{"compound": "ordered InTe₀.₅Se₀.₅", "space_group": "R3m", "method": "rSCAN", "harmonic mean of the directional hole effective masses [m_e]": 0.186}
{"compound": "WSeTe", "space_group": "P-3m1", "system": "P-3m1 ordered phase, 10% dissimilar pairs", "method": "PBE+D3(BJ)", "volume [Å^3/atom]": 22}
{"compound": "AgLaSb₂", "space_group": "P4/nmm", "system": "(100) in-plane biaxial strain of +1.2%", "method": "DFT-PBEsol", "remark": "doubtful", "density of electronic states g(E) within roughly 0.2 eV on either side of the Fermi level [states/eV per atom]": 0.254}
{"compound": "Ca₃SbPO₈", "space_group": "R3m", "method": "DFT-PBEsol", "computed smallest direct gap [eV]": 3.229}
{"compound": "CoNi2Si6", "space_group": "P-3m1", "system": "-1.5% biaxial strain in the (0001) plane", "method": "PET-OMat-S (machine-learned potential)", "E_strain [meV per atom]": 4.296, "average in-plane normal stress (+ tensile, − compressive) [GPa]": -3.548}
{"compound": "CuZnSn2O6", "space_group": "R3", "system": "at 4 GPa", "method": "DFT-PBEsol", "Fermi-level density of states [states/eV per atom]": 0.460, "spin polarization near the Fermi level [%]": -100, "largest single-site spin moment (m_max) [μB]": 0.607}
{"compound": "Ga₅CoTi", "space_group": "P4/mmm", "system": "under 3 GPa", "method": "DFT-PBE", "density of electronic states g(E) within roughly 0.2 eV on either side of the Fermi level [states/eV per atom]": 0.404}
{"compound": "ordered NbMoSe₂.₅S₀.₅", "space_group": "Pm", "system": "(001) in-plane biaxial strain of +2.4%", "method": "PET-OMAD-S (machine-learned potential)", "E_strain [meV per atom]": 8.476, "average in-plane normal stress (+ tensile, − compressive) [GPa]": 3.015}
{"compound": "Nb₂CN", "space_group": "P4/mmm", "system": "+4.5% [001]/[110] shear strain", "method": "DFT-r2SCAN", "average v_F [10⁵ m/s]": 7.903, "E_strain [meV per atom]": 9.871, "shearing stress (τ) [GPa]": 6.534}
{"compound": "ordered Ge₀.₁Si₀.₉", "space_group": "R3m", "system": "(0001) in-plane biaxial strain of -1.5%", "method": "GFN1-xTB (tight binding)", "E_strain [meV per atom]": 5.732, "average in-plane normal stress (+ tensile, − compressive) [GPa]": -2.826}
{"compound": "ordered CdS₀.₅Te₀.₅", "space_group": "P4/mmm", "method": "DFT-r2SCAN", "volume [Å^3/atom]": 24}
{"compound": "MoReSe4", "space_group": "P-6m2", "method": "DFT-PBE", "remark": "doubtful: it includes the strain energy of another functional's geometry", "enthalpy of formation [eV per atom]": -0.3}
{"compound": "Ga4AsSb3", "space_group": "P-43m", "method": "PET-MAD-S 1.6 (machine-learned potential)", "bulk elastic modulus [GPa]": 52}
{"compound": "Ti₂PbCaS₆", "space_group": "P4/mmm", "method": "DFT-PBEsol", "enthalpy of formation [eV per atom]": -1.1}
{"compound": "ordered Ge₀.₂₅Si₀.₇₅O₂", "space_group": "P321", "system": "P321 ordered phase, 12% dissimilar pairs", "method": "DFT-PBEsol", "energy relative to the ordered P3 structure [meV per atom]": -4.597}
{"compound": "FeCoPtNi", "space_group": "Pmmm", "system": "+1.2% biaxial strain in the (010) plane", "method": "DFT-PBEsol", "longest Co–X distance (X = first-shell neighbor) [Å]": 2.601, "ε_zz (z normal to the (010) plane) [%]": -1.435}
{"compound": "TaWMo2Se8", "space_group": "Cm", "system": "+1.5% uniaxial strain along [010]", "method": "DFT (LDA)", "E_strain [meV per atom]": 2.401, "axial stress under uniaxial loading (tensile positive) [GPa]": 2.512}
{"compound": "CoRh", "space_group": "Pm-3m", "method": "PW91", "density of electronic states g(E) within roughly 0.2 eV on either side of the Fermi level [states/eV per atom]": 1.616, "average v_F [10⁵ m/s]": 2.859, "spin polarization near the Fermi level [%]": -67.19, "largest single-site spin moment (m_max) [μB]": 2.059, "E − E(P-3m1) [meV per atom]": 112.5}
{"compound": "Pb2HfNbO6", "space_group": "P4/mmm", "method": "r2SCAN+rVV10", "density of electronic states g(E) within roughly 0.2 eV on either side of the Fermi level [states/eV per atom]": 0.377}
{"compound": "cubic perovskite BaGeO₃", "space_group": "Pm-3m", "system": "under 2 GPa", "method": "DFT-r2SCAN", "volume [Å^3/atom]": 12}
{"compound": "ZrS₂", "space_group": "P-3m1", "method": "DFT (LDA)", "remark": "doubtful: it includes the strain energy of another functional's geometry", "E − E(P42/nmc) [meV per atom]": -161.3}
{"compound": "PtHfSiP", "space_group": "P4/nmm", "method": "DFT-PBEsol", "density of electronic states g(E) within roughly 0.2 eV on either side of the Fermi level [states/eV per atom]": 0.427}
{"compound": "Y2AuNiO6", "space_group": "P21/c", "method": "PBE+U", "total magnetic moment per atom [μB per atom]": 0.1}
{"compound": "WSSe", "space_group": "Cm", "system": "(100) in-plane biaxial strain of -1.6%", "method": "GFN1-xTB (tight binding)", "remark": "doubtful", "electron effective mass [m_e]": 0.55}
{"compound": "ZrMoN2", "space_group": "P-6m2", "method": "PET-OMAD-S (machine-learned potential)", "bulk elastic modulus [GPa]": 277}
{"compound": "ordered Ta₀.₂₅Nb₀.₇₅Se₂", "space_group": "C2/m", "system": "under 5 GPa", "method": "SevenNet-l3i5 (machine-learned potential)", "volume [Å^3/atom]": 21}
{"compound": "InF3", "space_group": "R-3c", "system": "at 15 GPa", "method": "HSE06@PBE", "computed band gap [eV]": 6.6, "observed": "InF3 (R-3c) at ambient pressure: band gap 8.2 eV"}
{"compound": "GeGa2Te4", "system": "sheet", "method": "DFT (LDA)", "density of electronic states g(E) within roughly 0.2 eV on either side of the Fermi level [states/eV per atom]": 0.226}
{"compound": "NiIrGeSi", "space_group": "Pmn2₁", "method": "PET-OMat-S (machine-learned potential)", "enthalpy of formation [eV per atom]": -0.4}
{"compound": "SnNa₄O₄", "space_group": "P-1", "method": "DFT-PBE", "volume [Å^3/atom]": 16, "observed": "volume 15.05 Å³/atom (293 K, diffraction)"}
{"compound": "LuTe", "space_group": "F-43m", "method": "PET-OMat-S (machine-learned potential)", "volume [Å^3/atom]": 39, "observed": "LuTe (Fm-3m): volume 26.48 Å³/atom (diffraction)"}
{"compound": "Ti2NbN3", "space_group": "I4/mmm", "system": "+2.4% biaxial strain in the (001) plane", "method": "DFT-PBE", "density of electronic states g(E) within roughly 0.2 eV on either side of the Fermi level [states/eV per atom]": 0.458}